VSnS3Se [Ima2], -1% biaxial strain in the (001) plane
functional: PET-OMat-S (machine-learned potential)
cell volume per atom: 23 Å³/atom

Ge7SiC8 [R3m], at 0.5 GPa
functional: r²SCAN+rVV10
cell volume per atom: 12 Å³/atom

TlAlPo2 [I4/mcm], +4.5% biaxial strain in the (001) plane
functional: DFT (LDA)
cell volume per atom: 33 Å³/atom

FeCoSi [P3m1], -1% biaxial strain in the (11-20) plane
functional: PET-OMat-S (machine-learned potential)
cell volume per atom: 11 Å³/atom

LaTiNbO6 [P-31c]
functional: TM
cell volume per atom: 14 Å³/atom

Sr4Ga3Si [Pmm2]
functional: PET-MAD-S 1.6 (machine-learned potential)
cell volume per atom: 30 Å³/atom

cubic perovskite PbSnO3 [Pm-3m]
functional: DFT (r2SCAN)
cell volume per atom: 14 Å³/atom
measured: PbSnO3 (Fd-3m): volume 15.39 Å³/atom (diffraction)

MgZn3Se4 [Cm]
functional: DFT (r2SCAN)
cell volume per atom: 24 Å³/atom

In4BP5 [R3m]
functional: hybrid DFT (HSE06)
cell volume per atom: 23 Å³/atom

Hg7Cu [Fmmm]
functional: DFT (r2SCAN)
cell volume per atom: 23 Å³/atom

TiSSe4O12 [P-1]
functional: DFT-PBEsol
cell volume per atom: 14 Å³/atom

Sn [Cmcm], +1.5% biaxial strain in the (001) plane
functional: r²SCAN+D3(BJ)
cell volume per atom: 38 Å³/atom
measured: unstrained Sn (I41/amd): volume 27.06 Å³/atom (298 K, diffraction)

BaCu2P2 [I4/mmm]
functional: PET-OMat-S (machine-learned potential)
cell volume per atom: 19 Å³/atom

Ti3SnN [Cmcm]
functional: DFT (r2SCAN)
cell volume per atom: 15 Å³/atom

V3WTi2C6 [C2/m]
functional: DFT (r2SCAN)
cell volume per atom: 10 Å³/atom

W3MoS8 [Imm2], -2% biaxial strain in the (010) plane
functional: rev-vdW-DF2
cell volume per atom: 17 Å³/atom

MoMnNi2 [I4/mmm]
functional: r²SCAN+rVV10
remark: doubtful
cell volume per atom: 12 Å³/atom

TiPdAu [I4mm]
functional: SevenNet-l3i5 (machine-learned potential)
cell volume per atom: 16 Å³/atom

zinc-blende HgTe
functional: optPBE-vdW
cell volume per atom: 37 Å³/atom
measured: volume 33.50 Å³/atom (diffraction)

TaTiIr10 [Pmmm], -2% biaxial strain in the (001) plane
functional: DFT (r2SCAN)
cell volume per atom: 14 Å³/atom

La4Ag2MgGa [R-3m]
functional: BEEF-vdW
cell volume per atom: 29 Å³/atom

PtCu [Pm-3m]
functional: vdW-DF2
cell volume per atom: 15 Å³/atom

CsMnBr3 [P63/mmc], -1% biaxial strain in the (0001) plane
functional: PBEsol+U
remark: not the ground state
cell volume per atom: 32 Å³/atom
measured: unstrained CsMnBr3 (P63/mmc): volume 32.76 Å³/atom (diffraction)

TaTi3Si4C8 [R3m], at 8 GPa
functional: hybrid DFT (HSE06)
cell volume per atom: 11 Å³/atom